Calculated properties

Formula & Symmetry & System & Functional & Calculated E$_{g}$ (direct) [eV] & observed \\
\hline
In4GaP4As & Imm2 & (100) surface, 6.2 Å film & HSEsol & 1.416 & - \\
K$_{2}$PdS$_{2}$(100) surface & Immm & t$_{film}$ = 7.2 Å & HSE06 & 1.624 & - \\
Pb$_{2}$SeO$_{4}$F$_{2}$(110) surface & C2/c & t$_{film}$ = 8.7 Å & HISS & 5.767 & - \\
Ga$_{3}$AlPSb$_{3}$(11$\bar{2}$0) surface & P3m1 & t$_{film}$ = 8.4 Å & PBEsol & 1.191 & - \\
CsGeSbBr$_{6}$(11$\bar{2}$0) surface & P312 & t$_{film}$ = 3.6 Å & HSE06 & 2.981 & - \\
CaAlAsO(11$\bar{2}$0) surface & P6$_{3}$mc & t$_{film}$ = 9.7 Å & sX-LDA & 2.479 & - \\
InCdBr$_{3}$(010) surface & Pnma & t$_{film}$ = 8.1 Å & LDA & 2.858 & - \\
CsClF2 & C2/m & - & HISS+SOC & 6.714 & - \\
HgZn2Te3 & Cc & (010) surface, 13.2 Å film & HSE06 & 1.854 & - \\
ZrS$_{2}$(001) surface & Fd$\bar{3}$m & t$_{film}$ = 7.7 Å & PBEsol & 0.512 & - \\
RbNa$_{2}$SbO$_{4}$(100) surface & I$\bar{4}$2m & t$_{film}$ = 5.9 Å & HSE12s & 4.614 & - \\
fluorite CaF$_{2}$(311) surface & - & t$_{film}$ = 8.2 Å & r2SCAN+rVV10 & 6.238 & bulk CaF2 (Fm-3m): smallest direct gap 12.1 eV (far-UV reflectance) \\
CuAsSe2 & - & (100) film, about 8 Å thick (on the ordered crystal's own axes), with Sb for the outermost As & HSE06 & 1.219 & - \\
HfSn4SSe9 & Cm & sheet, 1 layer & HSE06+D3 & 1.532 & - \\
Ti$_{2}$PdS$_{6}$ & P$\bar{1}$ & two-dimensional crystal, 1L nanosheet & HSE06+D3 & 1.396 & - \\
cubic BAs(110) surface & F$\bar{4}$3m & t$_{film}$ = 6.8 Å & r2SCAN & 1.869 & bulk BAs (zinc blende, F-43m): smallest direct gap 4.12 eV (300 K, spectroscopic ellipsometry) \\